Calculated properties

MgCrCo2B4 (Pmmm, no. 47) by SOGGA (remark: doubtful: it includes the strain energy of another functional's geometry) => ΔEf -0.39 eV atom⁻¹
GaMnIr2 (P4/mmm, no. 123) by v2-sregTM => average DOS within approximately ±0.2 eV of the Fermi level 0.438 states/eV per atom, ⟨vF⟩ 3.089 10⁵ m/s, spin polarization near EF 94.53 %, maximum site-projected spin moment 3.417 μ_B
zirconium molybdate (P-3m1, no. 164), pressurized to 1.5 GPa by rev-vdW-DF2 => lattice parameter a 6.025 Å, lattice constant c 4.865 Å, density ρ 4.463 g cm⁻³, average nearest-neighbor distance 1.794 Å, min. Mo–1NN distance 1.715 Å, first-shell Mo bond distance (max.) 1.798 Å; vs expt.: ZrMo2O8 (phase not stated) at ambient pressure: density 3.9 g/cm³
Ni5Ag3 (Cmmm, no. 65) by r²SCAN => density ρ 9.854 g cm⁻³, average nearest-neighbor distance 2.588 Å, lattice parameter a 7.443 Å, unit-cell edge length b 7.591 Å, lattice constant c 3.681 Å, ⟨dNN⟩ (Ag site, 12-fold coordination) 2.650 Å
BaCaSbBr (R-3m) by SevenNet-0 (machine-learned potential) => volume 39.3 Å³ per atom
Cd2PbS3 (P-3m1, no. 164), at the lattice parameters of Mg2PbS3 by r²SCAN => conduction-band effective mass 0.23 m_0
TiZr2S5Se (Cm), -2.25% biaxial strain in the (001) plane, other dimensions held by rev-vdW-DF2 => absorption edge at α = 10 μm⁻¹ 1.112 eV, 589 nm reflectivity 44.15 %, refractive index n (λ = 589 nm) 3.360, imaginary refractive index (589 nm) 2.249, refractive index n (λ = 193 nm) 1.672, imaginary refractive index (193 nm) 2.011
In3Ag2Co2Sb3 (P3m1, no. 156), at the lattice parameters of In3Cu2Co2Sb3 by LDA => average DOS within approximately ±0.2 eV of the Fermi level 0.484 states/eV per atom
W4Ag (I4/m, no. 87) by GGA-PBEsol => ΔEf 0.46 eV atom⁻¹
SiO2 (P21/c) by r²SCAN => volume 16.0 Å³ per atom; vs expt.: SiO2 (P3221): volume 13.03 Å³/atom (diffraction)
LiFeBr2I2 (C2, no. 5), (001)-plane biaxial strain: +1.5%, cell clamped out of plane by HSE => net spin moment 0.00 Bohr magnetons per atom
ReSTe (P63mc, no. 186) by optB88-vdW => volume 21.6 Å³ per atom; vs expt.: ReSTe (F-43m): volume 21.11 Å³/atom (296 K, diffraction)
In2PAs (P-3m1), P-3m1 order with 25% unlike pairs by SCAN => theoretical energy band gap 0.00 eV
tungsten mononitride (P63mc, no. 186), +0.8% equibiaxial strain in (0001) by SCAN => average DOS within approximately ±0.4 eV of the Fermi level 0.352 states/eV per atom
thallium fluoride (Cmcm, no. 63) by HSE06+BSE => binding energy of the lowest Q = 0 exciton 0.440 eV
Cr3Si (Pm-3n), +3% biaxial strain in the (001) plane by MACE-MPA-0 (machine-learned potential) => volume 11.9 Å³ per atom; vs expt.: unstrained Cr3Si (Pm-3n): volume 11.81 Å³/atom (diffraction)
CeNiAlSi3 (Cmcm, no. 63) by MS1 (remark: doubtful: it includes the strain energy of another functional's geometry) => ΔEf -0.37 eV atom⁻¹
Mg2Cr2O7 (C2/m, no. 12), parallel (FM) spin order by HSE => net spin moment 0.18 Bohr magnetons per atom
NbRh (Cmmm, no. 65) by GGA-PBEsol => average DOS within approximately ±0.2 eV of the Fermi level 0.900 states/eV per atom, ⟨vF⟩ 4.017 10⁵ m/s
Cr3Pt (Pm-3m, no. 221) by r²SCAN => elastic stiffness coefficient c44 185.6 GPa, Poisson's ratio from the Hill-averaged bulk and shear moduli 0.301, isotropic aggregate VP 6.239 km/s, shear sound speed (polycrystalline) 3.328 km/s, ΘD (elastic) 478.6 K
Mg5FeS6 (C2/m) by optB88-vdW => net spin moment 0.33 Bohr magnetons per atom
molybdenum diarsenide (C2/m, no. 12), -2% equibiaxial strain in (010) by GGA-PBEsol => theoretical energy band gap 0.00 eV; vs expt.: unstrained MoAs2 (C2/m): band gap 0 eV (a metal, no gap)
Li2PbMnCl6 (P-1, no. 2), parallel (FM) spin order by CAM-B3LYP => net spin moment 0.50 Bohr magnetons per atom
SiGe (P-6m2, no. 187) by LDA => theoretical energy band gap 0.24 eV; vs expt.: Si0.5Ge0.5 (alloy, amorphous): optical gap 1.43 eV (film, hydrogenated a-Si,Ge:H, about 50 at.% Ge, magnetron sputtered, Tauc plot)